DFT results

Calculations on cubic NaCaCoH6 [No. 216] with r2SCAN meta-GGA yield a density of 2.541 g/cc, a mean NN distance of 1.739 Å, a unit-cell parameter a of 6.944 Å and a ⟨d_NN⟩ (Na site, 12-fold coordination) of 2.463 Å.

With PET-OMAD-S (machine-learned potential), we obtain for LaPd2In [R-3m] a lowest optical phonon frequency at Γ (imaginary shown as negative) of 58.00 cm^-1.

Calculations on CsNa2H3 [Immm] with DFT-LDA yield a lowest optical phonon frequency at Γ (imaginary shown as negative) of 82.17 cm^-1, a mean clamped-ion dielectric constant of 3.498 and a n_∞ (orientational average) of 1.870.

Calculations on tetragonal ZnIn2SnP4 [No. 121] with DFT (PBEsol) yield a calculated energy band gap of 0.6 eV.

With r2SCAN meta-GGA, we obtain for orthorhombic CrIr5 [No. 65] (same cell size and shape as CrCu5) a mean NN distance of 2.534 Å and a ⟨d_NN⟩ (Ir site, 12-fold coordination) of 2.583 Å.

Calculations on Cd4HgS3Se2 [Imm2] with Stillinger-Weber (force field) yield an isotropic shear modulus μ (Hill approximation) of 33.50 GPa, a polycrystalline Young's modulus (Hill) of 84.56 GPa, an isotropic Poisson ratio (VRH) of 0.262, an aggregate compressional wave velocity V_P of 4.241 km s⁻¹, a transverse acoustic velocity v_T in polycrystalline form of 2.408 km s⁻¹ and an elastic Debye temperature θ_D of 269.1 K.

With vdW-DF-cx, we obtain for triclinic Mg2Zn3CdSe4Te2 [No. 1] (remark: doubtful: it includes the strain energy of another functional's geometry) a heat of formation of -0.7 eV per atom.

Calculations on tetragonal Ca2CuPtN [No. 123] with DFT (PBEsol) yield a volume of 17 Å^3/atom.

With DFT-LDA, we obtain for RhPt2Zn4 [I4/mmm] (remark: doubtful) an electronic density of states near the Fermi level (within about 0.2 eV) of 0.325 states/eV per atom.

Calculations on beta-PbO2 [No. 136] (ε_biax = +2.4% in the (100) plane, all other strains zero) with PET-OMAD-S (machine-learned potential) (remark: without LO-TO splitting) yield a highest phonon wavenumber at q = 0 (without LO–TO splitting) of 546 cm^-1. Measurements on unstrained PbO2 (P42/mnm) find a highest zone-centre phonon of 653 cm⁻¹ (Raman).

With r²SCAN+D3(BJ), we obtain for rhombohedral AlSe [No. 160] a volume of 25 Å^3/atom.

With DFT-LDA, we obtain for orthorhombic HfGeSi2O8 [No. 71] a volume of 9 Å^3/atom.